First-principles data

## AlB2-type NbB2 (P6/mmm), at 5 GPa
DFT (PBE) results
DOS within ~0.2 eV of EF: 0.336 states/eV per atom
average electron speed at the Fermi level: 8.275 10⁵ m/s
Drude plasma energy ħω_p averaged over directions: 8.520 eV
ωp (basal plane): 8.413 eV
c-axis Drude plasma frequency: 8.732 eV
ρ0λ averaged over transport directions: 5.974 10⁻¹⁶ Ω m²

## hexagonal GdCl3, uniaxial strain ε = -1% along [0001]
DFT (r2SCAN) results
largest local magnetic moment (spin contribution): 6.766 μB

## BaAl2ZrO6 (barium aluminum zirconium oxide) (P4/mmm, no. 123)
DFT (r2SCAN) results
electron band mass: 0.65 mₑ

## Ge3SiO8 (R-3)
SevenNet-l3i5 (machine-learned potential) results
cell volume per atom: 8.6 Å³/atom

## Ti2HfVSi8 (titanium hafnium vanadium silicide) (C222, no. 21)
PET-MAD-S 1.6 (machine-learned potential) results
remark: without LO-TO splitting
ω_max(Γ): 422 cm^-1

## ordered Sn0.125Si0.375Ge0.5 (Pmm2, no. 25)
DFT (PBE) results
softest optical mode frequency at q = 0 (negative if unstable): 58.80 cm^-1

## Y2In3BN6 (Cm, no. 8)
mBJ results
calculated energy band gap: 1.58 eV

## Pt-Ag compound PtAg (Pm-3m, no. 221)
DFT (PBE) results
remark: doubtful
DOS within ~0.2 eV of EF: 0.843 states/eV per atom

## ordered Ge0.25Si0.75O2 (C2/m, no. 12)
GW (G₀W₀@PBEsol) results
calculated minimum vertical band gap: 6.832 eV

## FeGa2S4 (P-42m)
DFT (PBEsol) results
remark: not the ground state
cell volume per atom: 20.1 Å³/atom
expt.: FeGa2S4 (P-3m1): volume 19.91 Å³/atom (diffraction)

## Ba2RuTaO6 (P4/mmm), +1.2% biaxial strain in the (001) plane
SevenNet-0 (machine-learned potential) results
total energy per atom referenced to zero strain: 3.409 meV per atom
avg. in-plane stress (+ = tension): 3.212 GPa

## GeSi11 (Pmm2, no. 25)
DFT (PBEsol) results
polycrystalline P-wave velocity: 8.150 km s⁻¹
transverse elastic wave velocity in the polycrystal: 4.825 km s⁻¹
elastic Debye temperature θD: 582.9 K

## 1T-HfSe2 (P-3m1, no. 164)
PET-MAD-S 1.6+D3(BJ) (machine-learned potential) results
cell volume per atom: 25.1 Å³/atom

## rock-salt GeSe (Fm-3m)
DFT (LDA) results
cell volume per atom: 21.0 Å³/atom
expt.: GeSe (Pnma): volume 22.91 Å³/atom (diffraction)

## LaScTa2O8 (P2)
PBE0 results
calculated energy band gap: 6.29 eV

## L12 TaCo3 (Pm-3m, no. 221)
WC results
DOS within ~0.2 eV of EF: 0.996 states/eV per atom
average electron speed at the Fermi level: 2.520 10⁵ m/s

## ordered CuIn0.5Ga0.5O2 (P-6m2, no. 187), +1.5% strain along [0001], no Poisson relaxation
BLYP+D3(BJ) results
calculated energy band gap: 0.23 eV

## ordered In0.5Al0.5SnO3 (R3, no. 146), under biaxial strain of +0.5% in the (0001) plane
DFT (LDA) results
electron band mass: 1.41 mₑ

## SnSe2 (tin selenide), 2D sheet
DFT (PBE) results
remark: without LO-TO splitting
ω_max(Γ): 250 cm^-1

## SnCd2ZnO4 (tin cadmium zinc oxide) (P3m1, no. 156)
PBE+D3(BJ) results
DOS within ~0.2 eV of EF: 0.130 states/eV per atom

## La4PdGe8 (lanthanum palladium germanide) (Pmm2, no. 25), at 5 GPa
DFT (PBEsol) results
a: 4.027 Å
lattice constant b: 4.168 Å
unit-cell edge length c: 16.78 Å
D_calc: 7.327 g/cc
avg. NN distance rNN: 2.730 Å

## Cs2VPbCl6 (cesium vanadium lead chloride) (Fm-3m, no. 225), in the Cs2VPbBr6 lattice
DFT (PBEsol) results
bulk modulus B: 14 GPa

## TaSbS5 (I4mm, no. 107)
MACE-MPA-0 (machine-learned potential) results
remark: without LO-TO splitting
ω_max(Γ): 443 cm^-1

## ordered Hf0.5Ti0.5O2 (I-4m2, no. 119), under +0.75% shear between [110] and [001]
GW (G₀W₀@PBE) results
remark: doubtful: the cells may differ in a second way, such as a distortion that only some of them made, so their differences needn't come from the stated change
calculated energy band gap: 4.28 eV
expt.: Hf0.5Ti0.5O2 (orthorhombic, Pbcn): optical gap 3.42 eV (film, annealed, indirect allowed transition, XPS Hf:Ti 0.38:0.62, optical absorption)